Computed values

HAlO2 (Pmn21) by HSE06 -> computed E_g (direct) 8.023 eV
SiC (P3m1) by PBE0@PBE -> computed E_g (direct) 3.908 eV; vs experiment: SiC (3C, F-43m): smallest direct gap = 6.0 eV (298 K)
CdF2 (P42/mnm, #136) by GW (G₀W₀@PBE) -> computed E_g (direct) 5.624 eV; vs experiment: CdF2 (Fm-3m): smallest direct gap = 8.4 eV
ordered Sc0.5Al0.5N (P3m1, #156), under biaxial strain of +2.4% in the (0001) plane, other dimensions fixed by HSE06 -> computed E_g (direct) 4.193 eV
GaAlO3 (R3m), +1% biaxial strain in the (0001) plane by LDA (remark: doubtful: it relaxed to a cell whose proportions differ from the given one's by over 8%) -> computed E_g (direct) 2.817 eV; vs experiment: GaAlO3 (alloy, R-3c): band gap = 6.45 eV (film, XPS energy-loss onset)
BN (F-43m), at 10 GPa by non-SCC DFTB (tight binding) -> computed E_g (direct) 9.234 eV; vs experiment: BN (hexagonal layered, P63/mmc): smallest direct gap = 6.36 eV (film, 300 K, photocurrent excitation spectroscopy)
CdCl2-type CdBr2 (R-3m), +1.5% uniaxial strain along [11-20] by LDA -> computed E_g (direct) 2.783 eV; vs experiment: unstrained CdBr2 (R-3m): band gap = 4.47 eV
LiI (Fm-3m) by HSE06 -> computed E_g (direct) 5.716 eV; vs experiment: band gap = 6.1 eV (NaCl structure)
MgZnO2 (P4/mmm) by HSE06@PBE -> computed E_g (direct) 4.574 eV; vs experiment: MgZnO2 (alloy, P63mc): band gap = 4.5 eV (film)
Be2MgN2 (P-3m1, #164), 4.5 GPa by r²SCAN -> computed E_g (direct) 5.992 eV
wurtzite Si0.5Ge0.5, under biaxial strain of +3.6% in the (0001) plane, other dimensions fixed by r²SCAN -> computed E_g (direct) 0.202 eV
PbF2 (Fm-3m, #225) by r²SCAN+rVV10 -> computed E_g (direct) 5.028 eV; vs experiment: band gap = 5.0 eV (cubic)
MgGeN2 (P3m1), +0.75% biaxial strain in the (0001) plane by r²SCAN+D3(BJ) -> computed E_g (direct) 0.544 eV; vs experiment: MgGeN2 (Pna21): band gap = 4.28 eV (film, optical transmittance)
zinc blende BP (F-43m, #216), -1.2% biaxial strain parallel to (001) by PBE0 -> computed E_g (direct) 5.004 eV; vs experiment: BP (F-43m): smallest direct gap = 4.25 eV (film, photo- and electroreflectance)
Zn2PbS2Se (I-4m2, #119), constrained to the CdZn2S2Se lattice by PBEsol -> computed E_g (direct) 1.071 eV
B1 NaF, -0.5% biaxial strain parallel to (001) by GW (G₀W₀@PBE) -> computed E_g (direct) 10.62 eV; vs experiment: unstrained NaF (Fm-3m): band gap = 11.5 eV (approximate value)